evGW0@r2SCAN gives Ga5N3O3 (space group No. 25) (in the Al5N3O3 lattice) a calculated minimum direct band gap of 4.047 eV. PBEsol gives In5Ga3N4As4 (space group No. 160) a volume of 19 Å^3/atom. PBEsol gives CsVCl6 (space group F-43m) (remark: doubtful) a direction-averaged hole mass m_h (harmonic mean) of 2.088 m_e. r2SCAN-L gives FeRhPdMn (space group No. 119) (external pressure of 9 GPa) a magnetic moment of 0.1 μB per atom. PET-OMat-S (machine-learned potential) predicts that Rb2GeCl4 (space group No. 12) has a bulk modulus B of 16 GPa. PBEsol gives NbRu2CoAl2 (space group No. 51) a magnetic moment of 0.0 μB per atom. r2SCAN gives Sn7Ge5C2 (space group Cm) a formation energy per atom of 0.4 eV per atom. LDA+SOC predicts that Li3NbS2Se2 (space group No. 35) has a calculated E_gap of 2.3 eV. PBEsol predicts that Sc4GeAsTe2 (space group P2/m) (remark: without LO-TO splitting) has a highest-frequency Γ mode without LO–TO splitting of 253 cm-1. r2SCAN+D3(BJ) predicts that Hf2Zr2Se7Te (space group No. 8) (+1% uniaxial strain parallel to [001]) has an E_strained − E_unstrained of 0.863 meV atom⁻¹ and a uniaxial stress (tension positive) of 1.060 GPa. PBEsol predicts that RuCoNiAl3 (space group P-3m1) (P-3m1 order with 0% unlike pairs) has a formation energy per atom of -0.7 eV per atom. PBEsol predicts that La3Ga (space group No. 123) has a volume of 30 Å^3/atom. MACE-MPA-0 (machine-learned potential) predicts that ScAl2SiNO (space group R-3m) (remark: doubtful: it relaxed to a cell whose proportions differ from the given one's by over 8%) has a volume of 14 Å^3/atom. PBEsol predicts that Pb4Sn3S6Se (space group No. 8) (external pressure of 1 GPa) has a largest Sn–ligand distance in the first coordination shell of 2.967 angstrom and a ΔV/V of -1.729 %. PBEsol predicts that Ti4MnCu (space group P4/mmm) has a density of states within about 0.2 eV of the Fermi energy of 1.347 states/eV per atom. r2SCAN gives Gd2O3 (space group P63/mmc) a volume of 16 Å^3/atom. Measurements on Gd2O3 (Ia-3) find a volume of 15.70 Å³/atom (diffraction).